ordered Cr2Al0.5In0.5B2 (No. 12) by LDA => formation energy -0.31 eV atom⁻¹
dicalcium germanate (Ca2GeO4) (No. 40) by SevenNet-l3i5 (machine-learned potential) => formation energy -2.50 eV atom⁻¹
ordered MgGe0.5Sn0.5 (No. 139) by PET-MAD-S 1.6 (machine-learned potential) => V/N 20.9 Å³/atom
Sr2MnTeO6 (Fm-3m) by SCAN (remark: not the ground state) => calculated VBM–CBM gap 0.00 eV
CaMg6Y (No. 187) by GGA-PBEsol => formation energy -0.07 eV atom⁻¹
Ga2Te2Se (No. 8) by r2SCAN+D3(BJ) => calculated VBM–CBM gap 0.43 eV [experimental value: Ga2Te2Se (defect zincblende with ordered vacancy planes, F-43m): band gap 1.22 eV (optical transmission and reflectance)]
SnSi2 (No. 74), at 2 GPa by r²SCAN => maximum first-shell Sn–neighbour separation r_max 2.737 angstrom, ΔV/V0 -2.551 %
LiBeSb (No. 186) by HSE => calculated VBM–CBM gap 1.29 eV